Computed values

NdO4Pt2 (No. 131)
functional: r2SCAN+rVV10
atomic volume: 13.7 Å^3/atom

ZrAl4C4 (P-3m1)
functional: r2SCAN+rVV10
spectral bandwidth of optical hyperbolicity: 0.00 eV
localized surface plasmon resonance quality factor −ε1/ε2 at 633 nm: 0.00

Ba2Br2O (No. 72)
functional: the Bethe-Salpeter equation (on r2SCAN's bands)
Eb^BSE (lowest singlet exciton): 0.752 eV
splitting between the lowest singlet and the lowest bright exciton: 435 meV
total oscillator strength of the first bright excitonic transition: 0.19 per nm³
polarization-maximized oscillator strength of the lowest bright excitonic transition: 0.6 per nm³
energy of the lowest singlet exciton relative to the lowest triplet: 51.4 meV

Cr2S3Sc2Se3 (No. 146)
functional: r2SCAN+rVV10, averaged at 300 K
direction-averaged hole mass: 1.28 m_e

GeHfTe4 (No. 36)
functional: derived from perturbation theory for the dielectric response (r2SCAN)
maximum principal refractive index n_max: 3.96
maximum principal-axis Born charge Z* for Hf: 4.17 e

BeCrP4 (No. 10)
functional: r²SCAN
max. atomic moment: 2.03 μB
magnetization: 0.00 T
magnitude of the spin polarization at the Fermi level: 0.0 %
energy change from FM to the most stable non-FM ordering: -115 meV per magnetic atom

Co9Li3O18Y2 (No. 12), temperature: 300
functional: r²SCAN
r2SCAN Boltzmann-transport lattice thermal conductivity κl along the best-conducting direction at 300 K: 29.70 W m⁻¹ K⁻¹
isotropic average of the lattice thermal conductivity tensor at 300 K without isotopic disorder (phonon Boltzmann equation, r2SCAN meta-GGA): 19.87 W m⁻¹ K⁻¹
r2SCAN BTE 4ph share of heat-carrying phonon scattering at T = 300 K: 9 %
MFP below which phonons contribute 50% of κ_lat at 300 K (r²SCAN, BTE): 26.2 nm

HLi3Se (No. 194)
functional: r2SCAN+rVV10
atomic volume: 12.1 Å^3/atom

HfCuSi2 (P4/nmm)
functional: r²SCAN
ξ_clean (r²SCAN): 2453 nm
λL (clean limit, r2SCAN): 51 nm
r2SCAN-calculated λ × mean-squared phonon energy: 300 meV²
Allen–Dynes logarithmic average frequency: 22.9 meV

Ba3PbSe4 (No. 221)
functional: r2SCAN+rVV10
maximum eigenvalue of the hole effective-mass tensor: 0.40 m_e
energy separation to the next band at the valence band maximum: 0.54 eV
smallest vertical gap to the next band up among states near the conduction band edge: 0.00 eV
smallest energy separation to the next band among states near the valence band maximum: 0.33 eV
energy of the lowest opposite-spin conduction state above the conduction band minimum: 0.00 eV
magnitude of the exchange splitting of the valence band edge: 0.00 eV

AgNaSe4Y2 (No. 10)
functional: r2SCAN+rVV10
remark: without LO-TO splitting
maximum zone-center phonon frequency (no LO-TO splitting): 221 1/cm

GeIr2Si (No. 26)
functional: r²SCAN
magnetic moment per atom: 0.00 μ_B/atom

SbTe4Th5 (No. 87), compare: mixture
functional: DFT-LDA
LDA equilibrium volume: 30.02 Å^3/atom
energy of formation ΔEf (DFT-LDA): -1.030 eV per atom

C3OTi4 (No. 221)
functional: r²SCAN
magnetic moment per atom: 0.00 μ_B/atom

NbPbS2 (No. 194)
functional: GGA-PBEsol
line resistivity at 8 nm linewidth and 300 K (square cross-section): 22.5 μΩ-cm

N2SiSr (No. 64)
functional: r²SCAN
atomic volume: 13.7 Å^3/atom
lab value: N2SiSr (P21/c): volume = 13.81 Å³/atom (diffraction)

Br2Cl2Se (No. 121), gap: HSE06, wavelength: 589, thickness: 500
functional: r2SCAN with spin-orbit coupling, by independent particles and with the shift to HSE06's gap, at long wavelengths
long-wavelength refractive index (IPA + SOC): 2.32
independent-particle birefringence in the long-wavelength limit including SOC: 0.145

Ba2MgMoO6 (Fm-3m)
functional: r2SCAN+rVV10
computed Kane energy parameter of the lowest vertical band-to-band transition: 0.00 eV

BeCl4Li2 (No. 121)
functional: r²SCAN
D_calc: 1.80 g/cm3
energy relative to competing phases: 7 meV per atom

w-boron nitride
functional: r2SCAN+D4
static dielectric constant ε0: 6.8
lab value: BN (cubic): static permittivity = 7.1 (polycrystal, 298 K, hot-pressed compact of crystallites, infrared reflectivity oscillator analysis)

BaNb4O6 (No. 123)
functional: r²SCAN
magnetic moment per atom: 0.00 μ_B/atom

B16CaHo3Ni4 (No. 107)
functional: GGA-PBEsol
remark: 4f moments left out
magnetic moment per atom: 0.00 μ_B/atom

YbPdSn (Pnma)
functional: GGA-PBEsol
full-QHA αV/3 at 300 K (PBEsol): 13.8 ppm/K
PBEsol thermal expansion mode cancellation ratio −α_neg/α_pos at 300 K: 0.0 %
mean linear CTE mismatch vs 21 × 10⁻⁶/K at 300 K (PBEsol): 8.2 ppm/K

Li12In4AsP7 (C2)
functional: r²SCAN
D_calc: 3.16 g/cm3
energy relative to competing phases: 0 meV per atom